Q: What does DFT (PBE) give for cubic perovskite YAlO3?
A: The hole mass (harmonic mean over directions) is 0.748 m_e.

Task: estimate the PBE+U result for Sr4V2TlO9 [Fmm2].
Answer: lattice constant a 5.522 Å, lattice constant b 30.46 Å and lattice constant c 5.534 Å

Task: estimate the DFT (r2SCAN) result for the magnesium lanthanum yttrium oxide MgLaYO4 [I4mm].
Answer: formation energy -3.48 eV/atom

Q: What does DFT (PBE) give for InGaAl2Sb4 [P-4m2]?
A: The volume is 31.6 Å³/atom.

Task: estimate the rigid-ion Morse (force field) result for ordered Sn0.5Ge0.5O2 [P2/c] (-2% biaxial strain in the (001) plane).
Answer: energy relative to the unstrained cell 12.25 meV/atom and mean in-plane stress, positive in tension -9.678 GPa

Q: What does vdW-DF give for Li2Zn2AlSb [R3m]?
A: The density of states within about 0.2 eV of the Fermi level is 0.250 states/eV per atom.

Task: estimate the DFT (PBEsol) result for ordered Hf0.75Zr0.25O2 [Pmm2] (-1.5% biaxial strain in the (010) plane).
Answer: lattice constant a 3.518 Å, lattice constant b 7.230 Å, lattice constant c 5.091 Å, density 9.677 g/cm³, mean distance to the nearest neighbour 2.063 Å and shortest distance from Zr to its first shell of neighbours 2.060 Å

Task: estimate the DFT (r2SCAN) result for the sodium nickel niobium oxide NaNiNbO4 [P4_322].
Answer: net magnetic moment 0.00 μB/atom

Q: What does SevenNet-l3i5 (machine-learned potential) give for the yttrium lutetium tantalum oxide Y5LuTa2O14 [C2/m]?
A: The formation energy is -3.37 eV/atom.

Q: What does PET-OMat-S (machine-learned potential) give for ordered InP0.2Sb0.8 [R3m]?
A: The shear modulus (Hill average) is 18.26 GPa, the Young's modulus (Hill average) is 47.51 GPa, the elastic constant C11 is 67.97 GPa, the elastic constant C12 is 28.78 GPa, the elastic constant C13 is 21.08 GPa and the elastic constant C33 is 80.07 GPa.

Q: What does MACE-MPA-0 (machine-learned potential) give for half-Heusler ZrCoSb [F-43m]?
A: The volume is 18.8 Å³/atom.

Task: estimate the DFT (PBEsol) result for the platinum cobalt silicide Pt3CoSi4 [P2_1/m] (+2% biaxial strain in the (010) plane).
Answer: volume 14.2 Å³/atom

Q: What does rev-vdW-DF2 give for VGe2Sb [P3m1]?
A: The volume is 22.9 Å³/atom.

Q: What does LDA (VWN) give for ScInN2 [Pm] (-1.5% uniaxial strain along [100])?
A: The calculated band gap is 1.34 eV.

Q: What does WC give for HfTi5C3N3 [Pm]?
A: The volume is 10.1 Å³/atom.

Q: What does DFT-LDA give for rhombohedral MoS2 (+1.5% shear strain between [0001] and [11-20])?
A: The hole mass (harmonic mean over directions) is 0.655 m_e, the energy relative to the unstrained cell is 0.299 meV/atom and the shear stress is 0.385 GPa.
Experimentally, unstrained MoS2 (2H, P63/mmc) has a hole mass of 0.8 m_e (in the basal plane, 20 K, ARPES).